Computed values

Ta4AuC2As (P-6m2), +0.8% biaxial strain in the (0001) plane | r²SCAN | lattice constant a: 3.286 Å | lattice constant c: 12.55 Å | density: 14.43 g/cm³ | mean distance to the nearest neighbour: 2.343 Å | shortest distance from Ta to its first shell of neighbours: 2.191 Å | longest distance from Ta to its first shell of neighbours: 2.229 Å
ordered Zr0.75Ti0.25Se (Fdd2, #43), -0.8% equibiaxial strain in (100) | r²SCAN | lattice constant a: 12.26 Å | lattice constant b: 14.43 Å | lattice constant c: 6.963 Å | density: 6.873 g/cm³ | mean distance to the nearest neighbour: 2.687 Å | shortest distance from Se to its first shell of neighbours: 2.664 Å
Fe2YBaO5 (P4/mmm, #123) | r²SCAN (remark: not the ground state) | lattice constant a: 3.928 Å | lattice constant c: 7.434 Å | density: 6.051 g/cm³ | mean distance to the nearest neighbour: 2.125 Å; vs observed: a = 3.923, c = 7.565 Å (diffraction)
Pb4Sn3S7 (Imm2) | r²SCAN | lattice constant a: 4.175 Å | lattice constant b: 5.911 Å | lattice constant c: 29.25 Å | density: 6.483 g/cm³ | mean distance to the nearest neighbour: 2.925 Å | shortest distance from Pb to its first shell of neighbours: 2.952 Å
C8H12S4 (P-1, #2), pressurized to 1.5 GPa | HSE06+D3 | lattice constant a: 6.363 Å | lattice constant b: 6.391 Å | lattice constant c: 6.840 Å | density: 1.616 g/cm³ | mean distance to the nearest neighbour: 1.247 Å | shortest distance from C to its first shell of neighbours: 1.089 Å
Cu3ScO6 (Cmmm, #65) | r²SCAN | lattice constant a: 6.720 Å | lattice constant b: 9.577 Å | lattice constant c: 3.172 Å | density: 5.394 g/cm³ | mean distance to the nearest neighbour: 1.895 Å | shortest distance from Cu to its first shell of neighbours: 1.816 Å
RhCo7 (P-6m2), -2.4% biaxial strain in the (11-20) plane | r²SCAN | lattice constant a: 5.010 Å | lattice constant c: 3.962 Å | density: 9.615 g/cm³ | mean distance to the nearest neighbour: 2.428 Å | shortest distance from Rh to its first shell of neighbours: 2.482 Å | longest distance from Rh to its first shell of neighbours: 2.636 Å
Mg3Y3PtCu2 (P-62m), at 4 GPa | r²SCAN | lattice constant a: 7.223 Å | lattice constant c: 4.051 Å | density: 6.004 g/cm³ | mean distance to the nearest neighbour: 2.801 Å | shortest distance from Mg to its first shell of neighbours: 2.682 Å | longest distance from Mg to its first shell of neighbours: 3.283 Å